DFT results

compound, space group, method, volume [Å³ per atom], expt.
titanium vanadium carbide (TiV3C4), "Pmm2, orthorhombic", DFT-LDA, 11.3, -
GaAlBi2, R3m, r2SCAN meta-GGA, 32.2, -
Ru-Cu-Ag compound Ru3Cu2Ag, "P3m1, trigonal", r2SCAN meta-GGA, 13.7, -
LiGaSe2 (LGSe), "P3m1, trigonal", MS2, 23.3, LiGaSe2 (Pna21): volume 22.98 Å³/atom (diffraction)
cesium potassium lanthanum selenide (Cs2KLa3Se6), "C2/m, monoclinic", PET-MAD-S 1.6 (machine-learned potential), 35.1, -
lithium lutetium bismuth telluride (Li2LuBiTe4), "P2/m, monoclinic", BEEF-vdW, 29.6, -
BSb (boron antimonide), "P42/mnm, tetragonal", HSE06 hybrid DFT, 18.8, -
Cs2MgPbSe4, I-42m, optB86b-vdW, 33.0, -
Rb2CsKAg4Se4, C2/m, HSE06 hybrid DFT, 30.6, -
ordered Si1.5Ge0.5C3, "Cm, monoclinic", PET-MAD-S 1.6 (machine-learned potential), 10.1, -
La-Y-Cd compound La2YCd3, "P-3m1, trigonal", GGA-PBEsol, 27.6, -
In2Ga2PSbAs2, "Pm, monoclinic", r²SCAN+SOC, 26.3, -
Hg3PtSn8, Pm-3m, HSE06 hybrid DFT, 27.4, -
IrSbS, "Pca21, orthorhombic", PET-OMAD-S (machine-learned potential), 18.3, volume 18.23 Å³/atom (diffraction)
Pd (palladium), "Cmcm, orthorhombic", EAM (force field), 14.8, Pd (Fm-3m): volume 14.71 Å³/atom (diffraction)
ScRuNiIn, F-43m, BLYP, 16.9, -